DFT results

## AlB2N3 (R32)
rVV10 results
computed smallest direct gap: 2.217 eV

## GaVS4 (Cmcm, orthorhombic), (001) in-plane biaxial strain of -1.6%
DFT-PBEsol results
computed smallest direct gap: 0.299 eV

## Pb2SbNbO6 (Amm2)
DFT-PBEsol results
computed smallest direct gap: 1.518 eV

## SnSi4C5 (R3m, rhombohedral), shear strain of +4.5% between the [1-100] and [0001] directions
LAK results
computed smallest direct gap: 3.220 eV

## cesium hexafluoroaluminate (Fm-3m, cubic)
AM05 results
computed smallest direct gap: 6.279 eV

## In4Te3S (Cmmm, orthorhombic), (001) plane strained biaxially by +1.6%, remaining dimensions unchanged
DFT-PBE results
computed smallest direct gap: 0.265 eV

## MoSSe, sheet, -1% biaxial strain in its plane
DFT-PBE results
computed smallest direct gap: 1.682 eV

## W2MoSi6 (C222), +2.4% biaxial strain in the (001) plane
DFT-HSE06 results
computed smallest direct gap: 0.737 eV

## α-quartz GeO2 (P3221), -1.2% biaxial strain in the (0001) plane
HSE06@PBE results
computed smallest direct gap: 5.149 eV
lab value: unstrained GeO2 (hexagonal, quartz type, P3121): band gap = 6.6 eV

## Hg3Bi2S2Cl8 (C2/m, monoclinic), (001) in-plane biaxial strain of -2%
r2SCAN+D3(BJ) results
computed smallest direct gap: 3.564 eV
lab value: unstrained Hg3Bi2S2Cl8 (C2/m): band gap = 3.26 eV (optical measurement)

## Pb5SSe2Te2 (Imm2)
HSEsol results
computed smallest direct gap: 0.627 eV

## GeSiO4 (P21/c, monoclinic)
GW (G0W0@PBE) results
computed smallest direct gap: 5.204 eV

## wurtzite GaN (P63mc), +2% uniaxial strain along [1-100]
DFT-PBEsol results
computed smallest direct gap: 1.462 eV
lab value: unstrained GaN (P63mc): band gap = 3.34 eV

## Ca3H2I4 (I4/mmm, tetragonal), at a pressure of 6 GPa
PBE0@PBE results
computed smallest direct gap: 4.131 eV

## In2Ga2P3As (R3m, rhombohedral)
GW (G0W0@PBE) results
computed smallest direct gap: 0.864 eV

## AlBN2 (P3m1, trigonal), (0001) in-plane biaxial strain of +2%
GLLB-SC results
computed smallest direct gap: 6.835 eV